DFT results

When B1 barium oxide (r²SCAN-relaxed geometry) is calculated with an optimally tuned hybrid with spin-orbit coupling, the theoretical band gap is 3.97 eV. As measured, it has a band gap of 4.2 eV (single crystal).

When Li$_{3}$NiCoMnO$_{6}$ (space group C2) is calculated with B3LYP, the theoretical band gap is 3.63 eV.

When orthorhombic SiSe2 (space group Ibam) is calculated with HSE06 hybrid DFT, the theoretical band gap is 3.25 eV. In the lab, SiSe2 (phase not stated) shows a band gap of 2.4 eV.

We ran LC-ωPBE on SnP2S6 (space group R3) (on the r2SCAN+rVV10 structure) and found that its theoretical band gap is 7.01 eV. When it is measured, the band gap is 2.3 eV (layered rhombohedral R3, single crystal, UV-Vis-NIR transmission).

When orthorhombic zinc germanium nitride (space group Pna2$_{1}$) is calculated with HSEsol, the theoretical band gap is 3.38 eV. Experiment gives ZnGeN2 (Pna21) a band gap of 3.4 eV (beta-NaFeO2-type orthorhombic, powder, UV-vis diffuse reflectance).

We ran r2SCAN+D3 on 2H-molybdenum diselenide (space group P6$_{3}$/mmc) and found that its theoretical band gap is 0.98 eV. When MoSe2 (P63/mmc) is measured, the band gap is 1.1 eV (indirect).

When NaAsS2 (space group P21/c) (on the r2SCAN structure) is calculated with B3LYP (remark: it relaxed far from the starting structure), the theoretical band gap is 2.47 eV. When NaAsS2 (P21/c) is measured, the band gap is 2.23 eV.

When ceria (CeO$_{2}$) (space group Fm-3m) is calculated with B3LYP, the theoretical band gap is 3.71 eV. Experiment gives it a band gap of 3.23 eV (fluorite, diffuse reflectance).

We ran QSGW on Cd$_{2}$SnO$_{4}$ (cadmium stannate) (space group Pbam) (r²SCAN-relaxed geometry) and found that its theoretical band gap is 3.36 eV.

We ran r2SCAN0 on NaSmP$_{2}$S$_{6}$ (space group P2$_{1}$/c) (r²SCAN-relaxed geometry) (remark: 4f levels left out) and found that its theoretical band gap is 4.72 eV.

When TlAsSe2 (space group P2_1/c, monoclinic) is calculated with rev-vdW-DF2, the theoretical band gap is 0.86 eV.

We ran r2SCAN0 on orthorhombic copper zinc silicon sulfide and found that its theoretical band gap is 3.69 eV. Experimentally, it has a band gap of 3.25 eV (orthorhombic, wurtzite-derived).

We ran an optimally tuned hybrid with spin-orbit coupling on TlPbI$_{3}$ (thallium lead iodide) (space group Cmcm) (structure from r2SCAN with the rVV10 vdW correction) and found that its theoretical band gap is 2.51 eV. When it is measured, the band gap is 2.3 eV (indirect).

When K$_{3}$B$_{6}$O$_{10}$Br (space group R3m) is calculated with r2SCAN meta-GGA, the theoretical band gap is 5.92 eV.

When spinel MnFe2O4 (space group Fd-3m) (on the r2SCAN+U structure) is calculated with PBEsol with its own U and V, the theoretical band gap is 1.96 eV. In experiments on MnFe2O4 (Fd-3m), the optical gap is 1.5 eV (nanostructure, 6 nm, diffuse reflectance).

We ran LC-ωPBE on YCd$_{4}$O(BO$_{3}$)$_{3}$ (space group Cm) (r²SCAN-relaxed geometry) and found that its theoretical band gap is 9.29 eV.

We ran HSE06+D3 on NaIn(TeO3)2 (space group Pbca) and found that its theoretical band gap is 4.38 eV.

When Ga2Sn2S5 (space group Pna21) (on the r2SCAN structure) is calculated with G₀W₀@PBE, the theoretical band gap is 2.48 eV. In experiments on Ga2Sn2S5 (orthorhombic), the band gap is 2.14 eV.

When Mg2Pb (space group Fm-3m) (on the r2SCAN structure) is calculated with G₀W₀@HSE06, the theoretical band gap is 0.38 eV.

We ran HSE06 hybrid DFT on Ba$_{2}$BiInS$_{5}$ (space group Cmc2$_{1}$) (structure from r2SCAN with the rVV10 vdW correction) and found that its theoretical band gap is 2.29 eV. As measured, it has an optical gap of 1.55 eV (powder, 298 K, diffuse reflectance).

When half-Heusler lithium zinc nitride is calculated with PBE0, the theoretical band gap is 2.55 eV. Experiment gives LiZnN (F-43m) a band gap of 1.91 eV (at an unstated temperature).

When TlAsS2 (space group P21/c) is calculated with optB86b-vdW, the theoretical band gap is 1.47 eV. Experimentally, it has a band gap of 1.8 eV (lorandite).

When In2Te3 (space group Imm2) (on the r2SCAN+rVV10 structure) is calculated with an optimally tuned hybrid with spin-orbit coupling, the theoretical band gap is 1.02 eV. When In2Te3 (α, F-43m) is measured, the band gap is 1.1 eV (298 K).

When beta-Ag$_{8}$SnSe$_{6}$ (r²SCAN-relaxed geometry) is calculated with r2SCAN0 (remark: it relaxed far from the starting structure), the theoretical band gap is 1.71 eV. When it is measured, the band gap is 0.8 eV (powder, optical absorption).